Calculated properties

Ta2FeZn3 (space group R-3m) by PBEsol+DMFT (remark: not the ground state) -> calculated band gap 0.00 eV
BaGa₂B₂O₇ (space group R32) by DFT-r2SCAN -> volume 15.6 Å³/atom; vs expt.: BaGa2B2O7 (Cmcm): volume 12.36 Å³/atom (diffraction)
MgCa₂S₃ (space group Immm) by PET-OMAD-S (machine-learned potential) -> shear modulus (Hill average) 40.95 GPa, Young's modulus (Hill average) 100.8 GPa, Poisson's ratio (Hill average) 0.230, longitudinal speed of sound in a polycrystal 6.602 km/s, transverse speed of sound in a polycrystal 3.908 km/s, elastic Debye temperature 469.3 K
FeGa2Te4 (space group P-42m), -1.2% uniaxial strain along [001] by WC (remark: not the ground state) -> density of states within about 0.2 eV of the Fermi level 0.346 states/eV per atom, spin polarisation near the Fermi level -75.24 %, largest spin moment on one atom 3.052 μB
Ti6IrBi (space group Pm-3), +1.5% biaxial strain in the (001) plane by DFT-r2SCAN -> volume 17.2 Å³/atom
chalcopyrite LiInTe2 (space group I-42d) by HISS -> calculated band gap 2.67 eV; vs expt.: band gap 1.5 eV (tetragonal, direct)
Mg₆LaSc (space group P4/mmm) by DFT-HSE06 -> calculated band gap 0.00 eV
Tl₃Cd₂Cl₇ (space group I4/mmm) by r2SCAN+rVV10 -> mean electron effective mass 0.48 m_e